DFT results

Sc₃SiN in P4/mbm by DFT-r2SCAN → bulk modulus 123 GPa
IrIn in C2/m by DFT-r2SCAN → bulk modulus 173 GPa
Zr₃Ir₅Be₂ in P4/mbm by DFT-r2SCAN → bulk modulus 234 GPa
MgAl in P4/mmm by DFT-r2SCAN → bulk modulus 60 GPa
LiSc₂O₃ in Cmmm by DFT-r2SCAN → bulk modulus 175 GPa
Sr5Bi2Te2S6 in P-3m1 by r2SCAN+rVV10 → bulk modulus 41 GPa
Ra₃Bi₂O₈ in R3̄m by DFT-r2SCAN → bulk modulus 63 GPa
Fe₃Pd₄Cu in P4/mmm by DFT-r2SCAN → bulk modulus 177 GPa
LiSi in I41/a by DFT-r2SCAN → bulk modulus 56 GPa
pyrochroite Mn(OH)2 in P-3m1 by r2SCAN+U+rVV10 → bulk modulus 58 GPa [experiment: bulk modulus 41 GPa (powder, neutron diffraction under pressure)]
Zr₂ZnAl₃ in R3̄m by DFT-r2SCAN → bulk modulus 121 GPa
Th2Sb3Se in P4mm by r2SCAN+rVV10 → bulk modulus 84 GPa
Cd₄ZnTe₅ in I4̄m2 by r2SCAN+rVV10 → bulk modulus 44 GPa
Zr₄PdCd in P4/mmm by DFT-r2SCAN → bulk modulus 110 GPa
NdSe2 in P21/c by DFT-r2SCAN → bulk modulus 71 GPa
Ta₄W₂Mo₃ in I4/mmm by DFT-r2SCAN → bulk modulus 254 GPa
BiIn₃Te₄ in I4/mmm by r2SCAN+rVV10 → bulk modulus 47 GPa
CsCu₂TaSe₄ in Ama2 by r2SCAN+rVV10 → bulk modulus 25 GPa
Zn16SnSi7O40 in Cm by DFT-r2SCAN → bulk modulus 97 GPa
tetragonal BiOBr by r2SCAN+rVV10 → bulk modulus 44 GPa
Co₂₁Al₂B₆ in Fm3̄m by DFT-r2SCAN → bulk modulus 231 GPa
K₃V₃O₈ in P3̄m1 by r2SCAN+U → bulk modulus 60 GPa
NaAgTe in Pnma by r2SCAN+rVV10 → bulk modulus 40 GPa
beta-BaCu₂S₂ by r2SCAN+rVV10 → bulk modulus 77 GPa